DFT results

Q: What does DFT (r2SCAN) give for neutral interstitial fluorine (Fᵢ) in Li₄NF (I4₁/a) (24 atoms per supercell)?
A: The cell spin magnetic moment is 1 μ_B and the highest spin moment of any atom is 0.247 μ_B.

Q: What does DFT (LDA) give for In₂GaAlN₄ (I-4)?
A: The calculated energy band gap is 0.87 eV.

Task: estimate the revPBE result for a film, in (001) orientation, of Li₂AgSn₂ (approximately 10 Å thick, indexed in the unit cell of the ordered structure) (remark: doubtful).
Answer: density of states N(E) averaged over approximately E_F ± 0.2 eV 0.528 states/eV per atom

Task: estimate the DFT (r2SCAN) result for the (11-20) surface of TaNbC2 (R-3m) (4.7 Å film).
Answer: E_surf 3.46 J m⁻²

Task: estimate the SevenNet-l3i5 (machine-learned potential) result for Ga₄AlAs₃PSb (Cm).
Answer: aggregate compressional wave velocity V_P 4.639 km/s, shear sound speed (polycrystalline) 2.541 km/s and θ_D from elastic constants 291.7 K

Task: estimate the DFT (LDA) result for the (010) surface of HfWO4 (Cmmm) (3.5 Å film) (remark: doubtful: it includes the strain energy of another functional's geometry).
Answer: E_surf 1.48 J m⁻²

Q: What does DFT (r2SCAN) give for a sheet of Hf2Zr2Se4Te3S?
A: The IP is 5.27 eV.

Q: What does PBE+D3(BJ) give for Ga₄Te₂SeS (P3m1)?
A: The calculated maximum bandgap in the neighbourhood of the Fermi energy is 0.281 eV and the calculated electronic gap between occupied and empty levels is 0.281 eV.

Task: estimate the DFT (r2SCAN) result for the (110) surface of MoRuSi (F-43m) (6.1 Å film).
Answer: E_surf 2.62 J m⁻²

Task: estimate the DFT-PBEsol result for the (110) Ir₄ZnAlB₄ surface (C2/m) (film 8.5 angstroms in thickness).
Answer: work function Φ 4.90 eV

Task: estimate the LAK result for indium on the tin site (In_{Sn}) in α-tin(II) oxide (P4/nmm) (In doping level: 6.25%).
Answer: density of states N(E) averaged over approximately E_F ± 0.4 eV 0.080 states/eV per atom

Task: estimate the DFT-PBEsol result for nitrogen on the carbon site (N_{C}) in a sheet of Nb₂CS₂ (N doping level: 25%).
Answer: work function Φ 5.62 eV

Q: What does MACE-MPA-0 (machine-learned potential) give for a neutral gold-on-indium antisite defect (Au_{In}) in Au₂InGa₂ (P6₃/mmc) (30-atom supercell, elemental reference states)?
A: The defect formation enthalpy ΔH_f is 0.55 eV.

Q: What does DFT-PBEsol give for a (100) slab of yttrium orthoniobate (YNbO₄) (P2₁) (film 15.3 angstroms in thickness)?
A: The electron affinity χ is 4.24 eV.

Q: What does PBE+D3(BJ) give for vanadium on the titanium site in ordered Hf₀.₅Ti₀.₅Se₂ (P-3m1) (substitution level 1/4)?
A: The ΔE_sub is 1.63 eV.

Task: estimate the rVV10 result for iron on the molybdenum site (Fe_{Mo}) (site 1 of 2) in Mo₂V₂SeTe₇ (P3m1) (Fe doping level: 16.7%).
Answer: density of states N(E) averaged over approximately E_F ± 0.4 eV 0.456 states/eV per atom, spin polarization P close to the Fermi level 0.70 %, cell spin magnetic moment 6.963 μ_B and highest spin moment of any atom 1.458 μ_B

When RuTe2 (Pa-3) is measured, the volume is 21.75 Å³/atom (diffraction).
Task: estimate the PET-OMAD-S (machine-learned potential) result for ruthenium ditelluride (RuTe₂) (Pa-3).
Answer: volume 21.8 Å³/atom

Experimentally, bulk MgCl2 (R-3m) has a band gap of 9.2 eV.
Q: What does PBE+D3 give for a 2D sheet of alpha-anhydrous magnesium chloride (R-3m) (1 layer thick)?
A: The calculated energy band gap is 6.01 eV.

Measurements on the (110) surface of GaSb (F-43m) find an electron affinity of 4.06 eV (single crystal, (110) face, photoelectric threshold minus gap).
Q: What does DFT-PBEsol give for the (110) zinc blende gallium(III) antimonide surface (F-43m) (film 6.6 angstroms in thickness)?
A: The electron affinity χ is 4.41 eV.

Q: What does HSE06@PBE give for AgNO2 (Imm2)?
A: The calculated maximum bandgap in the neighbourhood of the Fermi energy is 2.703 eV and the calculated electronic gap between occupied and empty levels is 2.703 eV.

Q: What does DFT-PBE give for HfZrSiGeO8 (I-4)?
A: The hole conductivity effective mass (directional harmonic mean) is 1.545 mₑ and the alloy formation enthalpy from the I-4 parent compounds HfZrGe₂O₈ and HfZrSi₂O₈ is 4.957 meV/atom.

Task: estimate the DFT (LDA) result for a 2D sheet of ZrSnS₄ (P2/m) (thickness of 4 layers).
Answer: work function Φ 6.63 eV

In experiments on bulk CaF2 (Fm-3m), the band gap is 12.0 eV (approximate value).
Task: estimate the DFT-PBE result for the (111) alpha-calcium difluoride surface (film 12.6 angstroms in thickness).
Answer: calculated energy band gap 6.72 eV

Task: estimate the DFT (r2SCAN) result for the (100) WTaO₄ surface (P-42₁m) (film 5.0 angstroms in thickness).
Answer: calculated energy band gap 0.00 eV